| crystal | space group | system | functional | volume per atom [Å³/atom] | expt. |
|---|---|---|---|---|---|
| C3BrN | P21/m | at 2 GPa | SCAN+rVV10 | 15.9 | - |
| Pb3ZnS4 | P4/mmm | - | r²SCAN | 24.7 | - |
| MoTi3N4 | Pmmm | - | GFN1-xTB (tight binding) | 9.1 | - |
| CsCl-type AlRu | - | - | DFT-LDA | 13.0 | volume = 13.39 Å³/atom (diffraction) |
| InRh$_3$CaGe | P$\bar{6}$m2 | - | DFT-LDA | 17.8 | - |
| Pt$_2$SnSe$_6$ | P$\bar{3}$m1 | biaxial ε$_∥$ = +1.5%, (0001) plane | r2SCAN+D3(BJ)+SOC | 22.9 | - |
| Sc$_2$S$_2$Se | Immm | ε_[001] = +1%, uniaxial | GGA-PBEsol | 22.1 | - |
| ZnMg$_3$O$_4$ | Pmm2 | at a pressure of 12 GPa | PET-OMat-S (machine-learned potential) | 10.6 | - |
| NiAs-type CrTe | - | - | r2SCAN+rVV10 | 23.4 | volume = 21.31 Å³/atom (diffraction) |
| SrRhAl4Si2 | P4/mmm | - | SG4 | 18.1 | - |
| Rh2PtGa | P4/mmm | - | PET-OMat-S (machine-learned potential) | 14.6 | - |
| spinel Mg$_2$GeO$_4$ | - | at a pressure of 6 GPa | optB88-vdW | 10.1 | Mg2GeO4 (Fd-3m) at ambient pressure: volume = 10.01 Å³/atom (diffraction) |